First-principles data

formula & space group & system & functional & remark & result & experimental value \\
\hline
SnPb3S4 & Cmmm & - & CHGNet 0.3.0 (machine-learned potential) & - & lowest optical phonon frequency at Γ (imaginary shown as negative) 25.82 cm^-1 & - \\
In2AsF & P4/nmm & - & DFT-r2SCAN & doubtful: it includes the strain energy of another functional's geometry & E_form -0.9 eV atom⁻¹ & - \\
B4Ge & R-3m & - & LAK & doubtful & N(E) within ~0.4 eV of EF 0.020 states/eV per atom & - \\
wurtzite MgO & - & under 3 GPa pressure & PBEsol+D3 & - & hole effective mass (harmonic mean over directions) 0.843 m₀ & - \\
Hg2SeS & P-4m2 & - & DFT (LDA) & - & lattice parameter a 4.213 Å; length of lattice vector c 5.964 Å; density 8.034 g/cc; mean nearest-neighbour distance 2.560 Å; shortest Hg–neighbor distance in the first coordination shell 2.538 Å; distance from Hg to its farthest first-shell neighbor 2.625 Å & - \\
MgGeN2 & P3m1 & +1.5% [0001] uniaxial strain & HSE06@PBE & - & computed Eg 1.5 eV & MgGeN2 (Pna21): band gap 4.28 eV (film, optical transmittance) \\
PtNi2Fe3 & P3m1 & on the lattice of CoNi2Fe3 & DFT-PBE & doubtful: the cells may differ in a second way, such as a distortion that only some of them made, so their differences needn't come from the stated change & N(E) within ~0.2 eV of EF 0.979 states/eV per atom; spin polarization near the Fermi level -34.95 %; max. atomic spin moment ms 2.655 μB & - \\
SnTiSr2O6 & Pmm2 & fixed Ba2TiSnO6 cell & DFT-r2SCAN & - & computed direct gap Eg,dir 3.359 eV & - \\
Al3P2As & P-3m1 & +3% equibiaxial strain in (0001), other strain components zero & DFT-r2SCAN & - & N(E) within ~0.2 eV of EF 0.310 states/eV per atom; E_strained − E_unstrained 21.80 meV atom⁻¹; direction-averaged in-plane stress σip (positive for tension) 6.495 GPa & - \\
hcp Au & - & under biaxial strain of -0.8% in the (11-20) plane & PET-OMat-S (machine-learned potential) & - & E_strained − E_unstrained 0.304 meV atom⁻¹; direction-averaged in-plane stress σip (positive for tension) -0.352 GPa & - \\
VNbC2 & P-6m2 & -3% biaxial strain in the (0001) plane & DFT-PBE & - & N(E) within ~0.2 eV of EF 0.774 states/eV per atom; average band velocity magnitude at EF 3.020 10⁵ m/s; spin polarization near the Fermi level 0.35 %; max. atomic spin moment ms 0.437 μB; E_strained − E_unstrained 37.90 meV atom⁻¹; direction-averaged in-plane stress σip (positive for tension) -19.03 GPa & - \\
Fe2SrP4O14 & P-1 & ↑↓↑↓ spin stacking of (001) planes & SCAN & doubtful: it includes the strain energy of another functional's geometry & energy relative to the ferromagnetically initialized state -21.35 meV per Fe atom & - \\